According to r2SCAN+rVV10, LiFeSi in P2_1/m, #11 has an energy of formation of -0.13 eV/atom.

At the DFT (r2SCAN) level, Ti7C2O3N2 in R-3m, #166 shows a shear modulus of 147 GPa and a Young's modulus of 368 GPa.

According to r2SCAN+rVV10, Ir3Se3BrCl2 in P-1 has a volume of 21.5 Å³/atom.

According to DFT-PBE, Ba2CuScS4 in Fddd, #70 has a volume of 26.4 Å³/atom.

At the evGW0 from r2SCAN level, Ca2SCl2 in P-3m1 shows a least direct gap by evGW0 of 7.13 eV.

According to a learned potential, which relaxed it where DFT didn't, KBa2CrTe4 in C2221 has a volume, as a learned potential alone relaxes it of 35.83 Å³ per atom, a formation energy, as a learned potential alone relaxes it of -1.216 eV per atom and an energy above rivals, as a learned potential alone relaxes it of 188 meV per atom.

According to DFT (r2SCAN), ordered Cs0.75Li0.25F in C2/m, #12 has a density of 4.50 g/cm³, an energy above competing phases of 12 meV/atom and a cohesive energy of 3.82 eV/atom.

At the r2SCAN+rVV10 level, Fr2CuVS4 in Fddd, #70 shows a density of 4.80 g/cm³ and an energy above competing phases of -50 meV/atom.

According to DFT (r2SCAN), Tl2TeCl6 in P2_1/c, #14 has an electronic permittivity by r2SCAN of 4.20.

At the DFT (r2SCAN) level, YCo3Ni2 in Cmmm, #65 shows a largest atomic moment of 1.87 μB, a magnetisation of 0.78 T, a size of the spin polarisation at Fermi level of 65 % and a lead of parallel spins over the best other order of 31 meV per magnetic atom.

At the hybrid DFT (HSE06) level, ThCr2Si2-type BaZn2As2 shows a computed band gap of 0.33 eV. In the lab, BaZn2As2 (I4/mmm) shows a band gap of 0.23 eV (tetragonal ThCr2Si2-type (beta), ceramic, four-probe dc conductivity).

According to DFT (r2SCAN), TlIF6 in P1, #1 has an energy of formation of -1.73 eV/atom.

According to DFT-PBE, CaNb2B6 in P6/mmm, #191 has an energy of formation of -0.58 eV/atom.

At the DFT (r2SCAN) level, double perovskite Ba2CoMoO6 shows a density of 6.62 g/cm³ and a cohesive energy of 5.66 eV/atom.

According to r2SCAN+U, LiFe2O2(BO3) in P2/m, #10 has a net moment of 0.00 μB/atom.

At the DFT (r2SCAN) level, cubic pyrochlore Ca2Os2O7 shows a density of 7.07 g/cm³, an energy above competing phases of -25 meV/atom and a cohesive energy of 5.67 eV/atom.

According to DFT (r2SCAN), Li8Sm3Hg5 in C2 has a volume of 20.7 Å³/atom.

At the hybrid DFT (HSE06) level, LuSCl in P2_1/c, #14 shows a computed least direct gap of 3.90 eV.

According to PBEsol, harmonic, Tm6In2B in Fm-3m, #225 has a lowest optical phonon at Γ (negative if imaginary) by PBEsol of 36 cm⁻¹, a highest phonon at Γ without the LO shift by PBEsol of 500 cm⁻¹, a lowest phonon among the waves that double the cell (negative if imaginary) by PBEsol of 39 cm⁻¹, a most imaginary phonon (negative, or 0 if there is none) by PBEsol of 0 cm⁻¹, a top of the phonon spectrum by PBEsol of 526 cm⁻¹ and a mean phonon frequency by PBEsol of 137 cm⁻¹.

At the r2SCAN+rVV10 level, BeCN2 in Pc, #7 shows a computed band gap of 2.32 eV.

At the r2SCAN+rVV10 level, Cs2AsCl5 in Cmcm, #63 shows an energy of formation of -1.67 eV/atom.

According to r2SCAN+rVV10, alpha-MoCl3 in C2/m has a density of 3.70 g/cm³, an energy above competing phases of -88 meV/atom and a cohesive energy of 3.75 eV/atom. In experiments on it, the density is 3.74 g/cm³ (α).

According to PBE+U, Ca2FeNbO6 in R3, #146 has a computed least direct gap of 2.50 eV.

At the DFT (r2SCAN) level, Co3Pt in Pmmn shows a net moment of 1.51 μB/atom.